Computed values

We ran PET-MAD-S 1.6 (machine-learned potential) on Pb2GeSi in R3m and found that its formation energy per atom is 0.33 eV per atom.
We ran PBEsol on BaCu2Al in #166 and found that its electronic density of states near the Fermi level (within about 0.2 eV) is 0.547 states/eV per atom, its average v_F is 5.401 10⁵ m/s, its shear modulus (VRH average) is 22.99 GPa, its VRH Young's modulus is 60.44 GPa, its C11 is 128.2 GPa and its C12 is 43.11 GPa.
We ran PBEsol+DMFT on Y3FeMg5 in P-62m (remark: not the ground state) and found that its largest persistent d-electron local moment in the paramagnet is 1.914 Bohr magnetons, its max. instantaneous d moment is 2.283 Bohr magnetons and its quasi-particle mass in units of the bare band mass is 2.527.
When Sr4PBiSe in #107 is calculated with LDA, the mean atomic volume is 35.0 Å³/atom.
When GaS in #166 (+2% biaxial strain in the (10-10) plane, other dimensions held) is calculated with HSE06+D3, the CBM effective mass is 0.23 mₑ.
We ran r2SCAN on Ni5Pt3 in #119 and found that its magnetic moment per atom is 0.66 Bohr magnetons per atom.
We ran AM05 on V6Pt7 in #166 and found that its theoretical band gap E_g is 0.00 eV.
When BaSrZr2O6 in #25 is calculated with rigid-ion Morse (force field) (remark: doubtful), the mean atomic volume is 14.6 Å³/atom.
When MnCu2Zn in #123 is calculated with PBEsol, the lattice constant a is 2.650 angstrom, the unit-cell parameter c is 6.912 angstrom, the density ρ is 8.464 g/cm3, the mean distance to the closest neighbouring atom is 2.548 angstrom, the minimum first-shell distance around Mn is 2.551 angstrom and the maximum distance from Mn to its first-shell neighbors is 2.650 angstrom.
We ran HSE06 on Ta4InC2As in P-6m2 and found that its min. optical phonon freq. at Γ (imag. as negative) is 72.67 cm-1.
When Mn4Pd3Ni in #139 (on the lattice of Mn4Co3Ni) is calculated with HSE06, the magnetic moment per atom is 2.33 Bohr magnetons per atom.
In experiments on InS (orthorhombic, Pnnm) at ambient pressure, the density is 5.2 g/cm³ (298 K). We ran HSE06 on InS in #139 (at 1.5 GPa) and found that its lattice constant a is 3.951 angstrom, its unit-cell parameter c is 11.15 angstrom, its density ρ is 5.606 g/cm3, its mean distance to the closest neighbouring atom is 2.502 angstrom, its minimum first-shell distance around S is 2.502 angstrom and its maximum distance from S to its first-shell neighbors is 2.810 angstrom.
We ran r2SCAN on Cd4SeTeS2 in #38 (+0.8% biaxial strain in the (100) plane) and found that its maximum distance from Se to its first-shell neighbors is 2.684 angstrom and its relative change in the (100) interplanar spacing is -0.766 %.
We ran SevenNet-0 (machine-learned potential) on SrZrSbAsO8 in #8 and found that its formation energy per atom is -2.12 eV per atom.
When CoNi2 in #164 is calculated with BEEF-vdW, the mean atomic volume is 11.0 Å³/atom.
We ran LDA on VSb3N5 in #8 and found that its theoretical band gap E_g is 0.00 eV.
Experimentally, unstrained ZrPtGe (Pnma) has a volume of 16.91 Å³/atom (295 K, diffraction). We ran PBEsol on ZrPtGe in Pnma (+1% biaxial strain in the (001) plane) and found that its mean atomic volume is 17.0 Å³/atom.
When Cu4LiAl in C2/m (-1% uniaxial strain along [001]) is calculated with HISS (remark: doubtful: it relaxed to a cell whose proportions differ from the given one's by over 8%), the mean atomic volume is 12.5 Å³/atom.
We ran SCAN on Cs2SnCl2At2 in #139 (at 1 GPa) and found that its CBM effective mass is 0.27 mₑ.
When Na2Al2SeS3 in C2 is calculated with HSE06, the theoretical band gap E_g is 4.41 eV.
We ran HSE06 on CrFe2Ni9 in #123 and found that its theoretical band gap E_g is 0.00 eV.
We ran r2SCAN on NiCdF6 in #148 (+1% uniaxial strain along [0001]) (remark: doubtful) and found that its m_h* (harmonic average over directions) is 4.139 mₑ.
When LuAuSi in P-6m2 (+2.25% uniaxial strain along [0001]) is calculated with MS0, the electronic density of states near the Fermi level (within about 0.2 eV) is 0.233 states/eV per atom, the E_strained − E_unstrained is 1.288 meV atom⁻¹ and the uniaxial tensile stress (negative in compression) is 1.460 GPa.
When YAlCl6 in C2 (+2% biaxial strain in the (001) plane) is calculated with HSE06+D3, the maximum distance from Cl to its first-shell neighbors is 2.659 angstrom and the relative change in the (001) interplanar spacing is -0.771 %.
When CdPbSSe in #160 is calculated with LDA (VWN), the theoretical minimum direct band gap is 0.794 eV.
We ran PBEsol on MnNi2Ga in #123 and found that its mean atomic volume is 11.7 Å³/atom.
When Nb2Ni in #65 (Amm2 order) is calculated with optPBE-vdW, the electronic density of states near the Fermi level (within about 0.4 eV) is 1.158 states/eV per atom and the energy relative to the Fmmm ordering is 88.85 meV atom⁻¹.
When V3Mo2 in R-3m (-3% uniaxial strain along [11-20]) is calculated with PBEsol, the mean atomic volume is 13.7 Å³/atom.
We ran PBE0 on Cd5OTe4 in #119 (-3.6% uniaxial strain along [001]) and found that its theoretical band gap E_g is 1.94 eV.
When C10H12O8 in #2 (at 2 GPa) is calculated with HSE06+BSE, the binding energy of the first direct exciton is 2.365 eV and the E_opt (first bright exciton) is 3.090 eV.
We ran r2SCAN on LiHfPtGa in #216 and found that its mean atomic volume is 15.3 Å³/atom.
We ran SCAN+rVV10 on TiSnTaTe6 in #156 (remark: doubtful: it includes the strain energy of another functional's geometry) and found that its formation energy per atom is -0.32 eV per atom.